[G0W0 with the Wannier-Mott model (from r2SCAN)] hexagonal InGaO3 (#194) (remark: estimated for the indirect exciton, with the direct one at 3.84 eV, and with the binding by the Wannier-Mott model): calculated optical energy gap from BSE on top of G0W0 = 3.54 eV; vs measured: InGaO3 (β-Ga2O3 type, C2/m): band gap = 3.3 eV (approximate)
[r2SCAN+rVV10] Cu2ZnSnTeSe3 (#8): density ρ = 5.83 g/cm³, formation energy ΔEcp relative to the most competing phases = 30 meV per atom, cohesion energy = 3.40 eV/atom, DOS at EF = 0.01 per eV per atom
[r2SCAN] (10-10) YNi6Ge4 surface (#187), no spin: surface energy = 1.63 J/m²
[HSE06+D3] ZnInAsTe (#160): calculated band gap = 1.15 eV
[r2SCAN] NiV9O15 (P-1), (01-2) surface: surface energy = 1.36 J/m²
[HSE06] (N3S4)(NO3) (P21/c): calculated direct band gap = 2.77 eV
[r2SCAN+rVV10] MoIn31P32 (#215): volume per atom = 25.3 Å^3/atom
[r2SCAN+rVV10] Na2ReO3 (P63/mcm): heat of formation = -1.86 eV/atom
[r2SCAN+rVV10] Zn4TeSe3 (#160), Cl in an interstitial position: V(host + one Cl atom) − V(host) = 25.5 Å^3, total magnetic moment of the cell with one extra Cl atom relative to the pristine cell = 1 μB
[r2SCAN] Mn3Al2B2 (#65), no spin: shear modulus μ = 144 GPa, Young modulus = 355 GPa
[HSEsol] PbMg3Zn12Te16 (I-4m2): net spin moment = 0.00 μ_B/atom
[HSE06+D3] Li2GeO3 (#36): calculated band gap = 5.84 eV; vs measured: optical gap = 6.0 eV
[r2SCAN] PbCu16B15Se32 (#82): volume per atom = 17.5 Å^3/atom
[r2SCAN+rVV10] Ta2TeSe2 (#11): B0 = 81 GPa
[r2SCAN] (4 1 1) MnPt8 surface (#139): work function Φ = 5.37 eV
[r2SCAN] SrPb2O3 (#62): heat of formation = -1.77 eV/atom
[r2SCAN] (0 1 0) SmPtGa4 surface (#63): r2SCAN-calculated energy of nondissociative adsorption of CH4 = -0.16 eV
[PBEsol] BaPdBi (Pnma), (101) surface: surface energy = 0.45 J/m²
[revTPSS] CrP2 (#12): net spin moment = 0.00 μ_B/atom
[HSE06 without spin-orbit coupling, over all directions] Ba8Ti3Nb4O24 (P-3m1), carriers: electrons: effective mass of electrons = 1.58 mₑ
[r2SCAN] CsK2ScV2O8 (P-3m1): B0 = 60 GPa
[HSE06] orthorhombic ZnGeN2 (Pna21): volume per atom = 11.4 Å^3/atom; vs measured: volume = 11.40 Å³/atom (diffraction)
[the study of a defect (r2SCAN+rVV10, against HSE06's band edges)] Bi2S3 (Pnma), interstitial Ag: defect formation energy for a midgap Fermi level, minimized over the allowed atomic chemical potentials = 0.31 eV, energy to form the interstitial from its elemental reservoir at a mid-gap Fermi level = 0.31 eV
[r2SCAN] Pd2Te3 (#166): heat of formation = -0.33 eV/atom
[PBEsol] (0 4 1) Sc3Te surface (#63): surface energy = 1.16 J/m²
[r2SCAN] Y8Si11 (#187): B0 = 73 GPa
[HSE06] MgNi2F6 (#162): calculated direct band gap = 6.26 eV
[HSE06] pyrite-type CdS2 (Pa-3): heat of formation = -0.43 eV/atom
[r2SCAN+rVV10] (1 1 0) PbZrO4 surface (#13): surface energy = 1.37 J/m²
[r2SCAN] Mg4RhAg3 (#123): heat of formation = -0.29 eV/atom
[RPBE] (1 0 0) ZrTi5N4 surface (#12): hydrogen adsorption energy calculated with the RPBE functional = -0.754 eV
[r2SCAN+rVV10] Sc5Ge3 (#193), no spin: density ρ = 4.61 g/cm³, cohesion energy = 5.10 eV/atom, DOS at EF = 0.54 per eV per atom